r2SCAN predicts that Ba$_3$Al$_2$O$_5$F$_2$ (I4/mmm) has a net magnetic moment of 0.00 μB per atom.
r2SCAN gives Ti3Zn (Pm-3m) a shear modulus of 55 GPa and a Young's modulus of 142 GPa.
r2SCAN+U+rVV10 gives CaVO$_2$ (R$\bar{3}$m) a largest atomic moment of 2.19 μB, a magnetisation of 0.00 T and a lead of parallel spins over the best other order of -137 meV per magnetic atom.
r2SCAN predicts that CsYMnSe3 (Cmcm) has a largest atomic moment of 4.15 μB, a magnetisation of 0.00 T and a lead of parallel spins over the best other order of -63 meV per magnetic atom.
r2SCAN+rVV10 gives BaIn$_2$Te$_2$S$_2$ (F222) a formation energy of -1.07 eV per atom.
r2SCAN+U predicts that BaCr2O4 (Pmmn) has a bulk modulus of 129 GPa.
r2SCAN gives Hg2CdTe2Se (Imm2) a volume of 33.2 Å³ per atom.
r2SCAN+rVV10 predicts that Sb8Se3 (R-3m) has a density of 6.24 g/cm³, an energy above competing phases of 18 meV/atom, a cohesive energy of 2.86 eV/atom and a states at Fermi level of 0.06 per eV per atom.
r2SCAN gives Hf$_3$V$_2$Ga$_6$ (Pmmn) a formation energy of -0.49 eV per atom.
derived from diffusion Monte Carlo on cohesion (with LDA's fixed nodes) and from the RPA on formation and cohesion (on r2SCAN's orbitals) predicts that LiSrP (P6$_3$/mmc) has a shortfall of the RPA's cohesive energy of 0.12 eV per atom.
r2SCAN gives HfTa3Ga2 (Fmm2) a shear modulus of 120 GPa and a Young's modulus of 295 GPa.
r2SCAN+rVV10 predicts that wurtz-stannite AgCd$_2$GaS$_4$ has a formation energy of -0.71 eV per atom.
r2SCAN gives Ti$_3$NbAl$_2$C$_2$ (P3m1) a volume of 14.0 Å³ per atom.
the Hubbard-I limit (on PBEsol, with multiplets scaled to measurement) gives Sm$_2$Ir$_2$Al (Immm) a height of the empty 4f level above the Fermi level of 1.33 eV and a valence of the lanthanide in the Hubbard-I limit of 3.
r2SCAN gives Na2Sn(BO3)2 (R-3) a formation energy of -2.30 eV per atom.
r2SCAN predicts that YSc2Al (P4/mmm) has a bulk modulus of 58 GPa.